Calculated properties

Formula	Space group	System	Method	Remark	Result	observed
Ti4CoNiAl5	Pm	-3% biaxial strain in the (010) plane	HISS	-	volume 14.4 Å³ per atom	-
Ag₃AlGa₂S₆	No. 159	uniaxial strain ε = +2.4% along [11-20]	PBEsol	-	volume 18.4 Å³ per atom	-
wurtzite AsGa	-	-	PBEsol	-	volume 23.0 Å³ per atom	AsGa (F-43m): volume 22.59 Å³/atom (diffraction)
GeLa₆Pb₂	No. 38	-	PBEsol	-	density of states within about 0.2 eV of the Fermi level 0.922 states/eV per atom	-
BiCo₂In₂Ni₂Sb	No. 6	-	OFR2	doubtful: it includes the strain energy of another functional's geometry	energy of formation -0.02 eV per atom	-
V4Mn	I4/m	-	OFR2	-	calculated band gap 0.00 eV	-
C₂H₁₀BN	No. 14	-	B1WC	-	calculated smallest direct gap 7.728 eV	-
Mo3AsP2	R32	R32 order with 67% unlike pairs	mTASK	-	density of states within about 0.4 eV of the Fermi level 0.370 states/eV per atom	-
PPtRu	No. 216	+1% isotropic strain within the (110) plane	r²SCAN	-	density 12.43 g/cm³; mean distance to the nearest neighbour 2.405 Å; shortest distance from Pt to its first shell of neighbours 2.410 Å; longest distance from Pt to its first shell of neighbours 2.433 Å; strain normal to the (110) plane -1.042 %	-
PtSn4-type IrSn₄	-	uniaxial strain ε = +2% along [001]	PET-OMat-S (machine-learned potential)	-	energy relative to the unstrained cell 2.562 meV/atom; uniaxial stress, positive in tension 1.676 GPa	-
Ag₃Ti₄	No. 139	-	EAM (force field)	-	lowest optical phonon at the zone centre (negative if imaginary) 54.09 cm⁻¹	-
Al₄BInP₆	No. 8	-	rMS-RPBEl	-	onset of strong absorption (10 per μm) 3.236 eV; reflectance at 589 nm 28.05 %; refractive index at 589 nm 3.251; extinction coefficient at 589 nm 0.041; refractive index at 193 nm 1.536; extinction coefficient at 193 nm 2.869	-
CoMoRu	No. 194	keeping the TaRuCo lattice	r²SCAN	-	largest spin moment on one atom 0.031 μB	-
F₄Pb	No. 15	-	r2SCAN+D3(BJ)	doubtful: two programs disagree under rVV10	volume 12.1 Å³ per atom	F4Pb (I4/mmm): volume 14.48 Å³/atom (diffraction)
Hf₂SSeTe₂	No. 25	at a pressure of 1.5 GPa	r²SCAN	-	longest distance from Se to its first shell of neighbours 2.783 Å; change in volume -3.588 %	-
C₁₀H₅ClO₃	No. 2	at a pressure of 6 GPa	rVV10	-	volume 8.8 Å³ per atom	C10H5ClO3 (P-1) at ambient pressure: volume 10.99 Å³/atom (100 K, diffraction)